First-principles data

We ran rVV10 on hexagonal CrNbS4 (P-6m2) (-0.5% isotropic strain within the (0001) plane) (remark: doubtful) and found that its unit cell dimension a is 3.221 Å, its lattice parameter c is 12.15 Å, its crystallographic density Dx is 4.156 g cm⁻³, its average nearest-neighbor distance is 2.412 Å, its shortest Nb–neighbor distance in the first coordination shell is 2.471 Å and its maximum first-shell bond length around niobium is 2.471 Å.

We ran DFT (PBEsol) on monoclinic ordered In0.25Ga0.25Al0.5As0.25P0.5Sb0.25 (Pm) and found that its unit cell dimension a is 7.080 Å, its unit-cell parameter b is 4.090 Å, its lattice parameter c is 13.59 Å, its crystallographic density Dx is 4.260 g cm⁻³, its average nearest-neighbor distance is 2.442 Å and its conventional unit cell angle β is 100.0 deg.

We ran DFT (r2SCAN) on MgVAsO6 (Cm) and found that its unit cell dimension a is 9.540 Å, its unit-cell parameter b is 3.597 Å, its lattice parameter c is 6.578 Å, its crystallographic density Dx is 3.723 g cm⁻³, its average nearest-neighbor distance is 1.733 Å and its conventional unit cell angle β is 103.4 deg.

We ran DFT (PBE) on rhombohedral O6Sc2SrZr (R32) and found that its unit cell dimension a is 5.682 Å, its lattice parameter c is 14.00 Å, its crystallographic density Dx is 4.642 g cm⁻³ and its average nearest-neighbor distance is 2.058 Å.

When Sn3Ge3Si6N16 (P1) (-2.25% biaxial strain in the (010) plane) is calculated with DFT (r2SCAN), the unit cell dimension a is 5.841 Å, the unit-cell parameter b is 8.201 Å, the lattice parameter c is 7.962 Å, the crystallographic density Dx is 4.798 g cm⁻³, the average nearest-neighbor distance is 1.751 Å and the maximum first-shell bond length around germanium is 1.912 Å.

When TaPbSe2 (P-6m2) (at 4 GPa) is calculated with DFT (PBEsol), the unit cell dimension a is 3.361 Å, the lattice parameter c is 9.219 Å, the crystallographic density Dx is 10.05 g cm⁻³, the average nearest-neighbor distance is 2.655 Å, the shortest Pb–neighbor distance in the first coordination shell is 2.940 Å and the maximum first-shell bond length around lead is 2.940 Å. As measured, TaPbSe2 (P-6m2) at ambient pressure has a = 3.447, c = 9.353 Å (295 K, powder X-ray diffraction).

We ran DFT (PBEsol) on orthorhombic ordered Sn0.25Ge0.25Si0.5O2 (Imm2) and found that its unit cell dimension a is 6.179 Å, its unit-cell parameter b is 6.321 Å, its lattice parameter c is 5.761 Å, its crystallographic density Dx is 5.543 g cm⁻³, its average nearest-neighbor distance is 1.812 Å and its shortest O–neighbor distance in the first coordination shell is 1.761 Å.

When cubic H6O4PbSn3 (Fm-3m) (under 12 GPa) is calculated with DFT (PBEsol), the unit cell dimension a is 10.34 Å, the crystallographic density Dx is 7.623 g cm⁻³, the average nearest-neighbor distance is 2.027 Å and the average distance from the Sn site to its 8 nearest neighbors is 2.041 Å.

We ran DFT (LDA) on cubic NbNiSi (F-43m) (-1.5% isotropic strain within the (111) plane) and found that its unit cell dimension a is 5.540 Å, its crystallographic density Dx is 7.022 g cm⁻³, its average nearest-neighbor distance is 2.385 Å, its shortest Si–neighbor distance in the first coordination shell is 2.381 Å, its maximum first-shell bond length around silicon is 2.453 Å and its out-of-plane strain ε⊥ for the (111) orientation is 1.496 %.

When trigonal Co7Rh3 (P3m1) (-2% isotropic strain within the (0001) plane) is calculated with DFT (PBEsol), the unit cell dimension a is 2.513 Å, the lattice parameter c is 20.49 Å, the crystallographic density Dx is 10.69 g cm⁻³, the average nearest-neighbor distance is 2.457 Å, the shortest Rh–neighbor distance in the first coordination shell is 2.513 Å and the maximum first-shell bond length around rhodium is 2.715 Å.

When KBiS2 (R-3m) is calculated with DFT (PBE), the unit cell dimension a is 4.157 Å, the lattice parameter c is 22.35 Å, the crystallographic density Dx is 4.650 g cm⁻³ and the average nearest-neighbor distance is 2.959 Å. In experiments on KBiS2 (R-3m), a = 4.13, c = 22.095 Å (293 K, synchrotron powder diffraction).

When tetragonal ordered PbSe0.25Te0.75 (P4/mmm) is calculated with DFT (PBEsol), the unit cell dimension a is 4.500 Å, the lattice parameter c is 12.74 Å, the crystallographic density Dx is 8.305 g cm⁻³ and the average nearest-neighbor distance is 3.141 Å.

When monoclinic ordered Cd0.25Zn0.75O (Cm) (under 4 GPa) is calculated with DFT (PBE), the unit cell dimension a is 12.25 Å, the unit-cell parameter b is 3.325 Å, the lattice parameter c is 5.793 Å, the crystallographic density Dx is 5.923 g cm⁻³, the average nearest-neighbor distance is 2.006 Å and the shortest Zn–neighbor distance in the first coordination shell is 1.959 Å.

We ran DFT (PBE) on Ga5P2As2Sb (R3m) (-1.5% biaxial strain in the (0001) plane) and found that its unit cell dimension a is 4.001 Å, its lattice parameter c is 50.18 Å, its crystallographic density Dx is 4.884 g cm⁻³, its average nearest-neighbor distance is 2.433 Å, its shortest As–neighbor distance in the first coordination shell is 2.463 Å and its maximum first-shell bond length around arsenic is 2.490 Å.

We ran DFT (PBEsol) on trigonal Al4CHf8N3 (P-3m1) (+1.5% isotropic strain within the (0001) plane) and found that its unit cell dimension a is 3.234 Å, its lattice parameter c is 28.09 Å, its crystallographic density Dx is 10.38 g cm⁻³, its average nearest-neighbor distance is 2.413 Å, its shortest Hf–neighbor distance in the first coordination shell is 2.233 Å and its maximum first-shell bond length around hafnium is 2.246 Å.

When tetragonal Al3C2Mn4 (P4/mmm) is calculated with DFT (PBE), the unit cell dimension a is 8.170 Å and the lattice parameter c is 2.759 Å.

When orthorhombic CuF4Sb (Cmmm) (under 2 GPa) is calculated with DFT (PBEsol), the unit cell dimension a is 6.881 Å, the crystallographic density Dx is 5.050 g cm⁻³ and the relative volume variation is -2.832 %.

We ran PBE+D3(BJ) on trigonal ordered VS0.5Se1.5 (P3m1) (-1% isotropic strain within the (0001) plane) and found that its unit cell dimension a is 3.223 Å, its lattice parameter c is 12.21 Å, its crystallographic density Dx is 5.610 g cm⁻³, its average nearest-neighbor distance is 2.427 Å, its shortest V–neighbor distance in the first coordination shell is 2.338 Å and its maximum first-shell bond length around vanadium is 2.491 Å.

When wurtzite CdS (P63mc) is calculated with DFT (PBEsol), the unit cell dimension a is 4.118 Å, the lattice parameter c is 6.703 Å, the crystallographic density Dx is 4.874 g cm⁻³, the average nearest-neighbor distance is 2.518 Å, the shortest Cd–neighbor distance in the first coordination shell is 2.518 Å and the maximum first-shell bond length around cadmium is 2.523 Å. Experimentally, CdS (P63mc) has a = 4.135, c = 6.749 Å (wurtzite, from (10-10) surface unit mesh, LEED intensity analysis) and a density of 4.9 g/cm³ (greenockite, 298 K).

When tetragonal Al3As2Sb (I-4m2) (-0.75% [001] uniaxial strain) is calculated with DFT (r2SCAN), the unit cell dimension a is 4.146 Å, the lattice parameter c is 17.38 Å, the crystallographic density Dx is 3.921 g cm⁻³, the average nearest-neighbor distance is 2.507 Å, the shortest Sb–neighbor distance in the first coordination shell is 2.621 Å and the maximum first-shell bond length around antimony is 2.621 Å.

We ran DFT (r2SCAN) on trigonal C2MoSi (P3m1) (+0.75% isotropic strain within the (0001) plane) and found that its unit cell dimension a is 3.140 Å, its lattice parameter c is 10.94 Å, its crystallographic density Dx is 5.264 g cm⁻³, its average nearest-neighbor distance is 1.938 Å, its shortest Mo–neighbor distance in the first coordination shell is 1.982 Å and its maximum first-shell bond length around molybdenum is 2.128 Å.

We ran DFT (LDA) on monoclinic ordered LaGa0.5Al0.5O3 (C2/m) (-0.5% isotropic strain within the (001) plane) and found that its unit cell dimension a is 9.246 Å, its unit-cell parameter b is 5.332 Å, its lattice parameter c is 5.411 Å, its crystallographic density Dx is 7.177 g cm⁻³, its average nearest-neighbor distance is 1.990 Å and its shortest Al–neighbor distance in the first coordination shell is 1.878 Å.

We ran DFT (PBE) on an atomically thin sheet of ordered Sn0.5Ge0.5Sb2Te4 (+0.8% in-plane uniaxial strain perpendicular to the shortest lattice vector) and found that its unit cell dimension a is 4.299 Å, its unit-cell parameter b is 7.531 Å, its average nearest-neighbor distance is 3.000 Å, its geometric thickness (center to center of the outermost atoms) is 11.31 Å, its shortest Ge–neighbor distance in the first coordination shell is 2.812 Å and its maximum first-shell bond length around germanium is 2.838 Å.

When cubic perovskite CaHfO3 (under 3 GPa) is calculated with DFT (PBEsol), the unit cell dimension a is 4.040 Å, the crystallographic density Dx is 6.712 g cm⁻³, the average nearest-neighbor distance is 2.187 Å, the shortest O–neighbor distance in the first coordination shell is 2.020 Å, the maximum first-shell bond length around oxygen is 2.020 Å and the relative volume variation is -1.609 %.